Computed values

We ran GFN1-xTB (tight binding) on 3C-SiC (F-43m) ((110) plane strained biaxially by +3%) and found that its mean electron mass is 0.44 electron masses. When unstrained SiC (zincblende, F-43m) is measured, the electron mass is 0.31 m_e. We ran DFT (r2SCAN) on nitratine (NaNO3) (R-3c) (at 5 GPa) (remark: doubtful) and found that its mean electron mass is 2.75 electron masses. We ran DFT (PBE) on Al₂ScN₃ (I-4m2) and found that its mean electron mass is 0.47 electron masses. We ran mBJ on NaN₃ (R-3m) and found that its mean electron mass is 2.02 electron masses. When BeZnS2 (P-4m2) (-1.2% uniaxial strain along [001]) is calculated with LDA (VWN) (remark: doubtful), the mean electron mass is 0.40 electron masses. We ran DFT (PBEsol) on rocksalt ZnO (under 3 GPa pressure) and found that its mean electron mass is 0.19 electron masses. In experiments on ZnO (P63mc) at ambient pressure, the electron mass is 0.3 m_e. We ran DFT (PBEsol) on LuY₂Na₃S₆ (C2/m) (remark: doubtful) and found that its mean electron mass is 0.52 electron masses. We ran DFT (PBE) on ScBO3 (R-3c) (on the lattice of LuBO3) and found that its mean electron mass is 1.92 electron masses. We ran DFT (PBE) on alpha-CaF₂ ((001) plane strained biaxially by -1%) and found that its mean electron mass is 0.56 electron masses. We ran PBE+D3(BJ) on zinc-blende ZnSe (F-43m) and found that its mean electron mass is 0.10 electron masses. In the lab, it shows an electron mass of 0.16 m_e (zone-centre band edge, estimated for 0 K). When rocksalt BaTe (Fm-3m) (+0.75% [110] uniaxial strain) is calculated with WC (remark: doubtful), the mean electron mass is 0.36 electron masses. We ran DFT (PBEsol) on Al₂BP₃ (I-4m2) (+1% [100] uniaxial strain, lateral dimensions fixed) and found that its mean electron mass is 0.33 electron masses. We ran DFT (PBEsol) on RhCuO₂ (R-3m) (at the lattice parameters of CuAlO₂) and found that its mean electron mass is 0.48 electron masses. When Al₂GaN₃ (I4/mmm) ((100) plane strained biaxially by -1.5%) is calculated with DFT (PBE), the mean electron mass is 0.46 electron masses. When ZB InP ((001) plane strained biaxially by -0.75%) is calculated with RPBE, the mean electron mass is 0.04 electron masses. Experiment gives unstrained InP (F-43m) an electron mass of 0.077 m_e (conductivity). We ran DFT (r2SCAN) on GaYN₂ (P-4m2) and found that its mean electron mass is 0.23 electron masses. When sphalerite-type CdTe (under 2 GPa pressure) is calculated with PW91, the mean electron mass is 0.07 electron masses. Measurements on CdTe (F-43m) at ambient pressure find an electron mass of 0.11 m_e (298 K). We ran DFT (PBEsol) on antifluorite Li₂O and found that its mean electron mass is 0.51 electron masses. We ran DFT-LDA on cubic K3Bi (Fm-3m) (at 1 GPa) and found that its mean electron mass is 0.09 electron masses. When cubic perovskite HgCsF₃ is calculated with WC, the mean electron mass is 0.34 electron masses. When InI (Cmcm) (under 1 GPa pressure) is calculated with DFT (PBEsol), the mean electron mass is 0.16 electron masses. We ran GLLB-SC on ilmenite-type MgGeO₃ (R-3) (under 4 GPa pressure) and found that its mean electron mass is 0.42 electron masses. When cassiterite (SnO₂) ((001) plane strained biaxially by +1.5%) is calculated with DFT (PBEsol), the mean electron mass is 0.18 electron masses. In experiments on unstrained SnO2 (P42/mnm), the electron mass is 0.3 m_e (density-of-states). When Bi₂Mg₂Ba (P-3m1) is calculated with DFT-LDA, the mean electron mass is 0.05 electron masses. When delafossite AgInO2 (R-3m) is calculated with GLLB-SC, the mean electron mass is 0.33 electron masses. We ran DFT (r2SCAN) on layered α-AlLiO₂ and found that its mean electron mass is 0.53 electron masses. When BiBaLi (P6₃/mmc) is calculated with DFT (PBEsol), the mean electron mass is 0.31 electron masses. We ran r2SCAN+rVV10 on K₂Sb₂Al₂O₇ (P-3m1) and found that its mean electron mass is 0.65 electron masses. We ran DFT (r2SCAN) on wurtzite BP (P6₃mc) (under 8 GPa pressure) and found that its mean electron mass is 0.33 electron masses. When BP (zincblende, F-43m) at ambient pressure is measured, the electron mass is 0.67 m_e (300 K). We ran r2SCAN+D3(BJ) on 1T-SnS₂ ((0001) plane strained biaxially by +1%) and found that its mean electron mass is 0.43 electron masses. When ZrLi₂N₂ (P-3m1) ((0001) plane strained biaxially by -1.6%) is calculated with DFT-LDA, the mean electron mass is 0.61 electron masses. When Li₃Sb (Fm-3m) is calculated with LDA (VWN), the mean electron mass is 0.37 electron masses.